Q: What does r²SCAN give for In2GaAlAs4 (P-4m2, #115)?
A: The elastic constant C33 is 98.49 GPa, the elastic constant C44 is 46.80 GPa, the Poisson's ratio from the Hill-averaged bulk and shear moduli is 0.267, the empirically estimated Vickers hardness is 5.493 GPa, the aggregate compressional wave velocity VP is 4.740 km/s and the transverse acoustic velocity vT in polycrystalline form is 2.672 km/s.

Task: estimate the HSE result for Hg3Se2Te (C2, #5).
Answer: calculated Eg^dir 0.981 eV

Task: estimate the r2SCAN+rVV10 result for Mo4S3SeTe4 (P3m1, #156) (ε_biax = -1.6% in the (0001) plane).
Answer: calculated band-gap energy 0.00 eV

Q: What does GGA-PBEsol give for Zn4Hg2Se2TeS3 (C2, #5)?
A: The calculated density is 6.139 g/cc, the nearest-neighbor distance averaged over all atoms is 2.416 angstrom, the a is 5.710 angstrom, the b lattice parameter is 17.33 angstrom, the unit-cell parameter c is 5.709 angstrom and the lattice parameter β (conventional cell) is 90.46 degrees.

Task: estimate the GGA-PBEsol result for Cs2AcLaSe3S (Pm, #6).
Answer: incompressibility 34 GPa

Task: estimate the SG4 result for CsKTe (P42/mmc, #131).
Answer: incompressibility 12 GPa

Q: What does GGA-PBEsol give for AgCuNiSnTe4 (I-4, #82)?
A: The V/N is 27.7 A^3/atom.

Q: What does GGA-PBEsol give for MoPd8 (I4/mmm)?
A: The average DOS within approximately ±0.2 eV of the Fermi level is 0.881 states/eV per atom, the shear modulus (VRH average) is 78.98 GPa, the Young's modulus (Voigt–Reuss–Hill average) is 211.4 GPa, the elastic constant C11 is 342.5 GPa, the elastic constant C12 is 126.3 GPa and the elastic constant C13 is 185.3 GPa.

Q: What does r2SCAN+rVV10 give for NbF4 (I4/mmm, #139) (+2% [100] uniaxial strain, lateral dimensions fixed) (remark: without LO-TO splitting)?
A: The highest phonon wavenumber at q = 0 (without LO–TO splitting) is 645 cm⁻¹.

Q: What does r²SCAN give for NbMo2C2N (Amm2)?
A: The V/N is 10.5 A^3/atom.

Task: estimate the DFT-LDA result for tetragonal zircon BiVO4.
Answer: V/N 13.7 A^3/atom
In the lab, it shows a volume of 14.63 Å³/atom (diffraction).

Task: estimate the GGA-PBEsol result for Hg4CdSe2Te3 (Imm2) (-1% biaxial strain in the (010) plane).
Answer: lowest ω_opt(Γ) (< 0 if imaginary) 13.85 cm⁻¹

Q: What does rVV10 give for AuS2Cl (C2221, #20)?
A: The V/N is 25.1 A^3/atom.

Q: What does revTPSS give for TiPdIrAu (I-4m2) (on the lattice of TiPdNiAu)?
A: The average DOS within approximately ±0.2 eV of the Fermi level is 0.485 states/eV per atom and the mean carrier speed at the Fermi energy is 4.410 10⁵ m/s.

Q: What does HSE give for Pd3TeSe (R3, #146)?
A: The average DOS within approximately ±0.4 eV of the Fermi level is 0.285 states/eV per atom, the ω_max(Γ) of the simulation cell is 211.6 cm⁻¹ and the excess enthalpy over a mechanical mixture of R32 Pd3Te2 and R32 Pd3Se2 is -1.779 meV per atom.

Q: What does PET-OMAD-S (machine-learned potential) give for BaCa4Cd (P4/mmm, #123) (ε_biax = +3% in the (001) plane)?
A: The lowest ω_opt(Γ) (< 0 if imaginary) is 39.14 cm⁻¹.

Q: What does GGA-PBEsol give for Ti4N3O (Cmmm)?
A: The V/N is 9.4 A^3/atom.

Task: estimate the HSE result for TaNi2Cu (Pmmm).
Answer: E_f -0.05 eV/atom

Q: What does r²SCAN give for MgCu2SiS4 (I-42m)?
A: The hole eff. mass (directional harmonic avg.) is 0.755 m_0.

Task: estimate the GGA-PBEsol result for NaIn2BiI6 (R3, #146).
Answer: electron effective mass m* 0.82 m_0

Task: estimate the r2SCAN+D3(BJ) result for Mg3Al3Sb3SO2 (Cm, #8) (remark: doubtful: the cell's symmetry or starting geometry may have kept it from a lower structure).
Answer: E_f -1.11 eV/atom

Task: estimate the GGA-PBEsol result for In4AlSb3P2 (Cm, #8) (ε_biax = +0.5% in the (001) plane).
Answer: V/N 29.6 A^3/atom

Q: What does evGW0@r2SCAN give for In3AlO6 (P-6m2, #187) (+1.6% [11-20] uniaxial strain, lateral dimensions fixed)?
A: The calculated Eg^dir is 3.166 eV.

Q: What does HISS give for Mg6Pd2Zn (P-3m1)?
A: The average DOS within approximately ±0.2 eV of the Fermi level is 0.247 states/eV per atom.

Q: What does rVV10 give for Pb2TeCl2 (R-3m, #166)?
A: The electron effective mass m* is 0.23 m_0.

Task: estimate the DD-RSH-CAM result for GaAl3As3Sb (Cm, #8).
Answer: calculated Eg^dir 1.807 eV

Q: What does r²SCAN give for PbCd4Se5 (Imm2, #44) (+5.4% shear, axes [100] and [010])?
A: The strain energy Es is 1.798 meV per atom and the τ_shear is 0.349 GPa.

Q: What does GGA-PBEsol give for Ti2PtAl3 (P3m1)?
A: The E_f is -0.34 eV/atom.

Q: What does WC give for K3F2Cl (P-3m1, #164)?
A: The V/N is 22.2 A^3/atom.

Q: What does GGA-PBEsol give for Sn2Cd4SeTe5 (P3m1, #156) (keeping the Sn2Ge4SeTe5 lattice)?
A: The calculated band-gap energy is 0.00 eV.

Task: estimate the r²SCAN result for MoWO5 (Amm2).
Answer: average DOS within approximately ±0.2 eV of the Fermi level 0.303 states/eV per atom

Q: What does GGA-PBEsol give for In2GaAl2P5 (R3m, #160) (remark: doubtful)?
A: The relative permittivity εr (electronic contribution, averaged over directions) is 9.835, the mean phonon thermal conductivity κph at a temperature of 300 K is 29.01 W m-1 K-1, the κL (⊥ c, 300 K) is 34.84 W m-1 K-1, the lattice thermal conductivity in the c direction at 300 K is 17.36 W m-1 K-1, the mean κ_lat of the monoisotopic crystal at T = 300 K is 29.32 W m-1 K-1 and the directionally averaged long-wavelength refractive index is 3.136.